In the lab, MnP4 (monoclinic 8-layer (8L), C2/c) shows a band gap of 0.28 eV (single crystal, thermal gap, twice the resistivity activation energy, resistivity vs temperature). At the DD-r²SCANH level, 2-MnP4 [P-1] (on the r2SCAN structure) shows a theoretical smallest direct gap of 1.13 eV.

According to BLYP, CdI2-type CoI2 (remark: it relaxed far from the starting structure) has a theoretical smallest direct gap of 0.35 eV.

Experimentally, BaGa4Se7 (Pc) has a band gap of 2.64 eV. According to r²SCANh, BaGa4Se7 [Pc] has a theoretical smallest direct gap of 2.68 eV.

At the r²SCAN0 level, TeCl4 [C2/c] shows a theoretical smallest direct gap of 4.96 eV.

At the r²SCAN0 level, CsTmZnTe3 [Cmcm] (on the r2SCAN+rVV10 structure) (remark: 4f levels left out) shows a theoretical smallest direct gap of 3.01 eV.

At the HISS level, NaBa2Cu3S5 [C2/m] (on the r2SCAN structure) shows a theoretical smallest direct gap of 2.55 eV.

At the PBE+D3 level, monoclinic TlGaSe2 (remark: D3 may have made this false; it relaxed far from the starting structure) shows a theoretical smallest direct gap of 1.45 eV.

In experiments on CoCl2 (R-3m), the optical gap is 3.35 eV (single crystal, charge-transfer absorption edge). At the B3LYP level, CdCl2-type CoCl2 [R-3m] (remark: it relaxed far from the starting structure) shows a theoretical smallest direct gap of 4.18 eV.